Computed values

formula; space group; case; functional; remark; result; measured
B2 LiMg; -; -; DFT (PBE); -; "density of states within about 0.2 eV of the Fermi energy 0.412 states/eV per atom; average vF 9.232 10⁵ m/s"; -
Ti2TaCo3Ge3; Amm2; -; PET-OMat-S (machine-learned potential); -; volume 13.9 Å3/atom; -
LaAl2Zn2; P-3m1; -; PBE+D3(BJ); -; volume 22.1 Å3/atom; LaAl2Zn2 (I4/mmm): volume 20.29 Å³/atom (diffraction)
SnSbCl; P3m1; under 2 GPa pressure; r2SCAN+D3(BJ); doubtful; density of states within about 0.2 eV of the Fermi energy 0.147 states/eV per atom; -
Ba₂TiMoO₆; P4/mmm; -; DFT (PBEsol); -; formation energy per atom -2.87 eV/atom; -
B1 HfC; -; -; revPBE; -; "ν (Hill average) 0.194; longitudinal wave velocity of the polycrystalline aggregate 6.231 km s⁻¹; transverse wave speed cT in a polycrystalline solid 3.839 km s⁻¹; Debye temperature (elastic) 539.5 K"; Poisson's ratio 0.17 (298 K, approximate value), Debye temperature 553 K (from elastic constants, per gram-atom basis, average or preferred value)
Ti₅CN₄; R-3m; -; DFT (PBEsol); -; volume 9.5 Å3/atom; -
cubic Cs₃AlF₆; -; uniaxial [110] strain of +1%; DFT (PBEsol); -; volume 19.6 Å3/atom; unstrained Cs3AlF6 (Fm-3m): volume 20.26 Å³/atom (diffraction)
Cd₂BeSe₃; P3m1; -; DFT (PBE); -; orientationally averaged effective hole mass (harmonic average) 0.256 m0; -
TlBr; Pm-3m; at the lattice parameters of TlCl; DFT (PBEsol); doubtful; "relative permittivity εr (electronic contribution, averaged over directions) 7.810; directionally averaged long-wavelength refractive index 2.795"; unstrained TlBr (cubic, Pm-3m): electronic permittivity 5.34, refractive index 2.339 (at 10000 nm)
Pb₂ZrTiO₆; P4mm; -1.5% (001) biaxial strain; DFT (PBEsol); -; volume 13.5 Å3/atom; -
In2Ga2AlP5; R3m; -; PET-OMat-S (machine-learned potential); -; volume 23.0 Å3/atom; -
SiSe2; C2; -1% biaxial strain in the (001) plane; PET-OMAD-S (machine-learned potential); -; volume 30.1 Å3/atom; unstrained SiSe2 (Ibam): volume 28.28 Å³/atom (diffraction)
ScBi₂AlO₆; R3; -; HSE03; -; calculated band gap 2.55 eV; -
Ga2AlAs3; Cm; -; PET-OMat-S (machine-learned potential); -; "isotropic shear modulus μ (Hill approximation) 39.48 GPa; VRH Young's modulus 97.66 GPa"; -
BaSrHfTiO₆; P4/nmm; -2.25% biaxial strain in (001), no Poisson relaxation; r2SCAN meta-GGA; -; "total energy per atom referenced to zero strain 19.71 meV atom⁻¹; ⟨σ∥⟩ (tension positive) -11.17 GPa"; -